First-principles data

| Formula | Space group | Case | Method | Remark | Result | lab value |
|---|---|---|---|---|---|---|
| CsCu2Br3 (cesium copper bromide) | Cmcm, no. 63 | pressurized to 2 GPa | DFT-PBEsol | - | average electronic part of the relative permittivity 4.481; n_avg (long-wavelength limit, mean over directions) 2.117; min. optical phonon freq. at Γ (imag. as negative) 19.62 cm-1 | - |
| ScAlN2 (scandium aluminum nitride) | R-3m, no. 166 | - | DFT-PBE | - | average electronic part of the relative permittivity 7.980 | - |
| InAlN2 (indium aluminum nitride) | P3m1, no. 156 | +1.5% axial strain in the [1-100] direction | DFT-PBEsol | doubtful | average electronic part of the relative permittivity 6.425; n_avg (long-wavelength limit, mean over directions) 2.535 | - |
| rock-salt MgO | - | -0.8% axial strain in the [111] direction | PBE+D3(BJ) | - | average electronic part of the relative permittivity 3.147; n_avg (long-wavelength limit, mean over directions) 1.774; ne − no -0.003 | unstrained MgO (Fm-3m): refractive index = 1.7 (infrared material); unstrained MgO (cubic, Fm-3m): electronic permittivity = 2.964 |
| BeZnSeTe | P3m1, no. 156 | - | DFT-PBE | doubtful | average electronic part of the relative permittivity 7.267 | - |
| Ca2ZrTiO6 | Pmm2 | on the lattice of Pb2ZrTiO6 | DFT-PBE | - | average electronic part of the relative permittivity 4.412; n_avg (long-wavelength limit, mean over directions) 2.100 | - |
| PbTiO3 (lead titanium oxide) | Amm2, no. 38 | cell parameters taken from BaTiO3 | DFT-PBEsol | - | average electronic part of the relative permittivity 7.329; n_avg (long-wavelength limit, mean over directions) 2.707 | unstrained PbTiO3 (P4mm): electronic permittivity = 6.25; unstrained PbTiO3 (tetragonal, P4mm): refractive index = 2.75 (at 589 nm) |
| tetragonal ZrOS | - | - | DFT-PBEsol | doubtful | average electronic part of the relative permittivity 10.51; n_avg (long-wavelength limit, mean over directions) 3.241 | - |
| HfO2 | P42/nmc | at 8 GPa | DFT-PBE | - | average electronic part of the relative permittivity 5.064; n_avg (long-wavelength limit, mean over directions) 2.250 | HfO2 (phase not stated) at ambient pressure: electronic permittivity = 4 (from refractive index squared), refractive index = 1.95 (infrared) |
| InAl5As6 (indium aluminum arsenide) | P3m1, no. 156 | +3.6% [1-100]/[11-20] shear strain | DFT-PBEsol | doubtful | average electronic part of the relative permittivity 10.39; n_avg (long-wavelength limit, mean over directions) 3.223 | - |
| KLaSn2O6 (potassium lanthanum tin oxide) | P4/mmm, no. 123 | - | DFT-PBEsol | - | average electronic part of the relative permittivity 4.605; n_avg (long-wavelength limit, mean over directions) 2.146; ne − no -0.023 | - |
| fluorite CdF2 | Fm-3m | - | DFT-PBEsol | - | average electronic part of the relative permittivity 2.901; n_avg (long-wavelength limit, mean over directions) 1.703; ne − no 0.000 | electronic permittivity = 2.4 (fluorite, 80 K), refractive index = 1.562 (at 589 nm) |
| zinc-blende SiGe | F-43m, no. 216 | - | DFT (r2SCAN) | - | average electronic part of the relative permittivity 12.95 | - |
| vacancy-ordered double perovskite K2PtBr6 | Fm-3m | - | DFT-PBE | doubtful | average electronic part of the relative permittivity 3.903 | - |
| zinc-blende GaP | - | - | DFT-PBEsol | - | average electronic part of the relative permittivity 10.64; n_avg (long-wavelength limit, mean over directions) 3.261; ne − no 0.000 | electronic permittivity = 9.1 (optical dielectric constant), refractive index = 3.31 (visible) |
| α-cristobalite-like CO2 | P41212 | -3.6% biaxial strain in the (001) plane | DFT (LDA) | - | average electronic part of the relative permittivity 3.342; n_avg (long-wavelength limit, mean over directions) 1.828; ne − no 0.047 | unstrained CO2 (solid, Pa-3): refractive index = 1.41 (at 589 nm) |
| half-Heusler HfPtGe | - | - | PW91 | doubtful | average electronic part of the relative permittivity 17.78; n_avg (long-wavelength limit, mean over directions) 4.216 | - |
| cubic SrTiO3 | Pm-3m | at 3 GPa | DFT-PBE | - | average electronic part of the relative permittivity 6.188; n_avg (long-wavelength limit, mean over directions) 2.488; ne − no 0.000 | SrTiO3 (Pm-3m) at ambient pressure: electronic permittivity = 6.2 (square of refractive index), refractive index = 2.41 (visible light); SrTiO3 (phase not stated) at ambient pressure: size of the birefringence = 0.001 (single crystal, 99% 18O-substituted, ferroelectric, approximate low-temperature maximum, zero field, rotating analyzer) |
| In3Br2I | P-6m2, no. 187 | - | DFT-PBE | doubtful | average electronic part of the relative permittivity 6.934; n_avg (long-wavelength limit, mean over directions) 2.633 | - |
| niningerite (MgS) | - | - | DFT-PBEsol | - | average electronic part of the relative permittivity 5.479 | electronic permittivity = 5.1 (rock salt) |
| GaN (gallium nitride) | P63/mmc, no. 194 | - | DFT-PBEsol | - | average electronic part of the relative permittivity 8.843; n_avg (long-wavelength limit, mean over directions) 2.974 | GaN (P63mc): electronic permittivity = 5.35; GaN (hexagonal, P63mc): refractive index = 2.4 |
| K5AgS3 (potassium silver sulfide) | P-62m, no. 189 | (0001) plane strained biaxially by -3% | DFT-PBEsol | doubtful | average electronic part of the relative permittivity 4.024; n_avg (long-wavelength limit, mean over directions) 2.006 | - |
| diamond (C) | - | pressurized to 4 GPa | DFT-PBEsol | - | average electronic part of the relative permittivity 5.783; n_avg (long-wavelength limit, mean over directions) 2.405; ne − no 0.000 | C (Fd-3m) at ambient pressure: electronic permittivity = 5.7; C (diamond, Fd-3m) at ambient pressure: refractive index = 2.42 (visible light); C (graphite, P63/mmc) at ambient pressure: size of the birefringence = 0.5 (single crystal) |
| Sn2S3Se | P3m1, no. 156 | pressurized to 1 GPa | PBE+D3(BJ) | doubtful | average electronic part of the relative permittivity 9.729 | - |
| RbAu | Pm-3m | +2.25% biaxial strain in the (001) plane, other dimensions held | DFT (r2SCAN) | - | average electronic part of the relative permittivity 4.768 | - |
| BaLiAgGeSe4 | I-4, no. 82 | - | DFT (r2SCAN) | doubtful | average electronic part of the relative permittivity 5.953; n_avg (long-wavelength limit, mean over directions) 2.440 | - |
| tetragonal NaNbO3 | P4/mbm | - | DFT-PBEsol | - | average electronic part of the relative permittivity 6.264 | - |
| CdZnSe2 (cadmium zinc selenide) | P-4m2, no. 115 | - | DFT-PBE | doubtful | average electronic part of the relative permittivity 7.980; n_avg (long-wavelength limit, mean over directions) 2.825 | - |
| CdS | P3m1 | - | DFT-PBE | doubtful | average electronic part of the relative permittivity 6.188; n_avg (long-wavelength limit, mean over directions) 2.488 | CdS (wurtzite, P63mc): electronic permittivity = 5.4, refractive index = 2.529 |
| Ge3N4 | I-43d, no. 220 | - | DFT (r2SCAN) | - | average electronic part of the relative permittivity 5.347; n_avg (long-wavelength limit, mean over directions) 2.312; ne − no 0.000 | Ge3N4 (Fd-3m): refractive index = 2.4 (Brillouin scattering combined with laser ultrasonics) |
| InBN2 | R3m, no. 160 | - | DFT-PBE | doubtful | average electronic part of the relative permittivity 8.237; n_avg (long-wavelength limit, mean over directions) 2.870 | - |
| Ca2F3Cl | R3m, no. 160 | - | DFT (r2SCAN) | - | average electronic part of the relative permittivity 2.396; n_avg (long-wavelength limit, mean over directions) 1.548; ne − no -0.013 | - |